Calculated properties

Calculations on the point defect Cd_{Co} in calcite-type CoCO3 (1-in-8 replacement) with DFT-PBEsol (remark: not the ground state) yield a calculated energy gap between occupied and unoccupied states of 0.136 eV. Calculations on the (11-20) face of CdZnS2 (R3m, #160) (film thickness 5.9 Å) with DFT-r2SCAN yield a conduction band minimum below the vacuum level of 3.71 eV. Calculations on the (11-20) face of hexagonal MnCoGe (film thickness 4.1 Å) with DFT-PBEsol yield a magnetic moment per atom of 1.43 Bohr magnetons per atom. With HSE06@PBE, we obtain for the point defect Te_{Br} in HgBrI (P-4m2, #115) (12.5% Te doping) a calculated energy gap between occupied and unoccupied states of 0.822 eV, a cell spin magnetic moment of 1 μB and a maximum local spin moment of 0.298 μB. With PW91, we obtain for a (0001)-oriented slab of Co (approximately 12 Å thick, with Pd on the outermost Co sites) a WF of 5.05 eV. With DFT-PBE, we obtain for B substituting for Ge in BaHgGeSe4 (Ama2) (1 in 4) a lattice parameter a of 11.38 Å, a length of lattice vector b of 11.23 Å, a unit-cell parameter c of 6.771 Å, a doped-site bond distance d_avg, averaged over the 4 nearest neighbours of 2.076 Å and a volume change per atom of -1.958 %. With DFT-r2SCAN, we obtain for the (110) face of TiTaSi4 (C2/m, #12) (film thickness 10.2 Å) (remark: doubtful: it includes the strain energy of another functional's geometry) a surface energy per unit area of 1.77 J/m². Calculations on Nb3Cd (Pm-3n, #223) with DFT-PBEsol yield an atomic volume of 17.9 Å³/atom. Calculations on the (110) surface of alpha-MoSi2 (I4/mmm) (6.8 Å film) with DFT (LDA) yield a density of states within about 0.2 eV of the Fermi energy of 0.554 states/eV per atom. With DFT-PBEsol, we obtain for the (10-10) face of w-BN (film thickness 8.8 Å) a surface energy per unit area of 2.28 J/m². Calculations on the point defect Si_{Al} (site 3 of 5) in GaAl5N6 (P3m1, #156) (20% Si doping) with DFT-PBEsol yield a calculated max. energy gap near E_F of 2.699 eV and a calculated energy gap between occupied and unoccupied states of 0.000 eV. Calculations on a two-dimensional (2D) nanosheet of orthorhombic As (3 layers thick) with r2SCAN+D3(BJ) yield a cleavage energy of 0.49 J/m². Calculations on the (101) face of YOCl (P4/nmm, #129) (film thickness 6.6 Å) with DFT (LDA) yield a surface energy per unit area of 1.05 J/m². Calculations on anatase-type ZrO2 (I41/amd, #141) with PET-OMAD-S (machine-learned potential) yield an atomic volume of 14.2 Å³/atom. In the lab, ZrO2 (P21/c) shows a volume of 11.88 Å³/atom (diffraction). With PBE0@PBE, we obtain for the (010) face of GeSiO4 (Pc, #7) (film thickness 5.1 Å) an ionization potential (IP) of 10.05 eV. Calculations on Zn6P3I2Br (P31m, #157) with DFT-PBE yield a calculated energy gap of 0.55 eV.